Volume, by material and method

Yb3AuIn3Ge2 (P-62m)
- calculated, DFT-PBEsol: 22.15 Å³/atom
- calculated, PET-OMat-S (machine-learned potential): 22.55 Å³/atom
- calculated, DFT (r2SCAN): 22.81 Å³/atom
- lab: 22.77 Å³/atom (293 K, diffraction)

zircon-type YbPO4
- calculated, DFT (LDA): 11.24 Å³/atom
- calculated, hybrid DFT (HSE06): 11.67 Å³/atom
- calculated, PBE0: 11.65 Å³/atom
- calculated, r2SCAN+D4: 11.49 Å³/atom
- calculated, DFT (r2SCAN): 11.59 Å³/atom
- calculated, PBE+D3: 11.84 Å³/atom
- calculated, DFT-PBE: 12.12 Å³/atom
- calculated, DFT-PBEsol: 11.64 Å³/atom
- lab: 11.52 Å³/atom (diffraction)

TlPb2Cl5 (P21/c)
- calculated, r2SCAN+rVV10: 27.12 Å³/atom
- lab: 27.68 Å³/atom (diffraction)

Cs3Sc2Cl9 (R-3c)
- calculated, r2SCAN+rVV10: 29.2 Å³/atom
- lab: 30.19 Å³/atom (diffraction)
- lab: 30.13 Å³/atom (diffraction)

NbPS (Immm)
- calculated, DFT-PBE: 16.32 Å³/atom
- calculated, DFT (r2SCAN): 16.35 Å³/atom
- calculated, r2SCAN+rVV10: 16.23 Å³/atom
- calculated, hybrid DFT (HSE06): 16.01 Å³/atom
- calculated, MACE-MPA-0 (machine-learned potential): 16.29 Å³/atom
- calculated, PET-MAD-S 1.6 (machine-learned potential): 16.29 Å³/atom
- calculated, DFT-PBEsol: 15.76 Å³/atom
- calculated, HISS: 15.93 Å³/atom
- lab: 16.08 Å³/atom (diffraction)

Pr3Si2O7Cl3 (P21)
- calculated, r2SCAN+rVV10: 15.85 Å³/atom
- calculated, DFT (r2SCAN): 16.06 Å³/atom
- lab: 15.72 Å³/atom (diffraction)

C22H18O8 (P-1)
- calculated, r2SCAN+rVV10: 9.12 Å³/atom
- lab: 9.90 Å³/atom (298 K, diffraction)

C14H15NO2 (P-1)
- calculated, r2SCAN+rVV10: 8.4 Å³/atom
- lab: 8.68 Å³/atom (293 K, diffraction)

C10H8N6 (P21/c)
- calculated, rVV10: 9.674 Å³/atom
- calculated, PET-MAD-S 1.6+D3(BJ) (machine-learned potential): 9.858 Å³/atom
- calculated, HSE06+D3: 9.984 Å³/atom
- calculated, r2SCAN+rVV10: 9.53 Å³/atom
- calculated, r2SCAN+D4: 9.735 Å³/atom
- calculated, r2SCAN+D3(BJ): 9.652 Å³/atom
- lab: 10.30 Å³/atom (288 K, diffraction)

MnSiO3 (P21/c)
- calculated, DFT (r2SCAN): 11.52 Å³/atom
- calculated, PBE0: 11.73 Å³/atom
- calculated, hybrid DFT (HSE06): 11.74 Å³/atom
- calculated, DFT-PBEsol: 11.56 Å³/atom
- calculated, BLYP: 15.31 Å³/atom
- calculated, DFT-PBE: 12.21 Å³/atom
- calculated, SCAN: 11.48 Å³/atom
- calculated, rev-vdW-DF2: 11.67 Å³/atom
- lab: 11.39 Å³/atom (diffraction)

BaSi2O4(OH)2·2H2O (P21/c)
- calculated, DFT (r2SCAN): 10.29 Å³/atom
- lab: 10.32 Å³/atom (diffraction)

CuHg(SeO3)2 (P21/c)
- calculated, r2SCANh: 14.73 Å³/atom
- calculated, LAK: 15.28 Å³/atom
- calculated, HSEsol: 14.44 Å³/atom
- calculated, DFT-PBEsol: 14.69 Å³/atom
- calculated, DFT (LDA): 13.73 Å³/atom
- calculated, r2SCAN0: 14.58 Å³/atom
- calculated, hybrid DFT (HSE06): 15.51 Å³/atom
- calculated, DFT (r2SCAN): 14.83 Å³/atom
- lab: 14.51 Å³/atom (293 K, diffraction)

C3H3CuN2 (P21/c)
- calculated, r2SCAN+rVV10: 12.29 Å³/atom
- lab: 13.32 Å³/atom (120 K, diffraction)
- lab: 11.40 Å³/atom (294 K, diffraction)

Ba2WO3F4 (Cc)
- calculated, DFT (r2SCAN): 15.74 Å³/atom
- calculated, DFT-PBEsol: 15.4 Å³/atom
- calculated, r2SCAN+rVV10: 15.42 Å³/atom
- calculated, PET-OMAD-S (machine-learned potential): 15.56 Å³/atom
- lab: 15.59 Å³/atom (diffraction)

K2[B(OH)3](C2O4) (Pnma)
- calculated, r2SCAN+rVV10: 11.69 Å³/atom
- lab: 12.13 Å³/atom (302 K, diffraction)

O3-type KCrO2
- calculated, r2SCAN+U+rVV10: 11.86 Å³/atom
- calculated, hybrid DFT (HSE06): 11.95 Å³/atom
- calculated, r2SCAN+U: 12.02 Å³/atom
- calculated, DFT (r2SCAN): 11.94 Å³/atom
- calculated, r2SCAN+rVV10: 11.81 Å³/atom
- calculated, DFT-PBE: 12.24 Å³/atom
- lab: 11.97 Å³/atom (diffraction)